Calculations on Na<sub>2</sub>Al<sub>2</sub>O(BO<sub>3</sub>)<sub>2</sub> in C2 with r2SCAN yield a formation energy of -2.8 eV per atom.
With PBE, we obtain for the Sc-Nb compound Sc<sub>2</sub>Nb<sub>3</sub> in I4/mmm a formation energy of 0.2 eV per atom.
With HSE06, we obtain for radium strontium fluoride (Ra<sub>2</sub>SrF<sub>6</sub>) in Immm a formation energy of -3.9 eV per atom.
With r2SCAN, we obtain for barium lead molybdenum oxide (BaPbMo<sub>2</sub>O<sub>8</sub>) in I-4 a formation energy of -2.4 eV per atom.
Calculations on SnSb2Te4 in R-3m with r2SCAN+rVV10 yield a formation energy of -0.2 eV per atom. As measured, SnSb2Te4 (R-3m) has a formation enthalpy of -143.6 kJ/mol (powder, 298 K, EMF of concentration cells).
With PBEsol, we obtain for δ′-Ti<sub>2</sub>N in I4<sub>1</sub>/amd a formation energy of -1.4 eV per atom. When Ti2N (P42/mnm) is measured, the formation enthalpy is -397.4 kJ/mol, or -1.373 eV/atom (handbook value quoted as experimental).
Calculations on the Sr-Sn compound Sr<sub>5</sub>Sn<sub>3</sub> in I4/mcm with r2SCAN yield a formation energy of -0.8 eV per atom.
With HSE06, we obtain for PbClF in Pnma a formation energy of -1.8 eV per atom. Measurements on PbClF (P4/nmm) find a formation enthalpy of -534.7 kJ/mol (298 K).
Calculations on SbNTeO<sub>7</sub> in C2 with r2SCAN yield a formation energy of -0.8 eV per atom.
With r2SCAN, we obtain for Li<sub>2</sub>(BF<sub>4</sub>)(BH<sub>4</sub>) in I-42d a formation energy of -1.8 eV per atom.
With r2SCAN+rVV10, we obtain for InRhSe2Cl2 in P21/m a formation energy of -0.9 eV per atom.
With r2SCAN+rVV10, we obtain for AlB<sub>2</sub>P<sub>3</sub>O<sub>12</sub> in Cc a formation energy of -2.6 eV per atom.